DFT results

Task: estimate the PBE0@PBE result for a (10-10) thin film of GaN (ca. 8 Å thick, outermost gallium exchanged for indium).
Answer: calculated band gap 1.93 eV

Task: estimate the HSE06@PBE result for the (11-20) facet of rhombohedral GeSe in R3m (d_slab = 21.5 Å).
Answer: calculated band gap 0.66 eV
Measurements on bulk GeSe (Pnma) find a band gap of 1.13 eV (single crystal, room-temperature absorption).

Task: estimate the HSE06@PBE result for CsKTe3 in Cmc21.
Answer: calculated band gap 0.80 eV

Q: What does HSE06@PBE give for CdTeMoO6 in P-421m?
A: The calculated band gap is 4.65 eV.
When it is measured, the band gap is 3.59 eV (tetragonal).

Task: estimate the HSE06 hybrid DFT result for the (11-20) surface of Al2NP in P3m1 (5.2 Å film).
Answer: calculated band gap 2.30 eV

Q: What does DFT-LDA give for the (100) facet of YTeF in P4/nmm (d_slab = 6.1 Å)?
A: The calculated band gap is 1.24 eV.

Q: What does RPBE give for Al2O3 in R-3?
A: The calculated band gap is 5.96 eV.
Experimentally, Al2O3 (phase not stated) has a band gap of 8.8 eV (approximate).

Task: estimate the HSE06 hybrid DFT result for chalcopyrite CuAlTe2.
Answer: calculated band gap 1.95 eV
Experiment gives it a band gap of 2.06 eV (chalcopyrite, 300 K).

Q: What does PBE+D3(BJ) give for TaW2ZrSeS7 in Pm?
A: The calculated band gap is 0.00 eV.

Task: estimate the DFT (PBE) result for the (001) surface of HfZrO4 in P-421m (19.3 Å film).
Answer: calculated band gap 3.51 eV

Q: What does DFT (PBEsol) give for vacancy-ordered double perovskite Cs2SnCl6 in Fm-3m?
A: The calculated band gap is 2.60 eV.
Experimentally, it has an optical gap of 4.89 eV (powder, diffuse reflectance).

Task: estimate the HSE06@PBE result for the (100) facet of ordered Ga0.5Al0.5N in Pmn21 (d_slab = 4.8 Å).
Answer: calculated band gap 2.74 eV

Task: estimate the BLYP result for the (010) facet of ZrP2 in Pnma (d_slab = 5.2 Å).
Answer: calculated band gap 0.00 eV

Q: What does PBE0@PBE give for SrMgO4 in P21/c?
A: The calculated band gap is 5.64 eV.

Task: estimate the HSE06@PBE result for GaAl3PAs3 in Cm.
Answer: calculated band gap 2.09 eV

Q: What does WC give for Si2N2O in Cmc21?
A: The calculated band gap is 5.09 eV.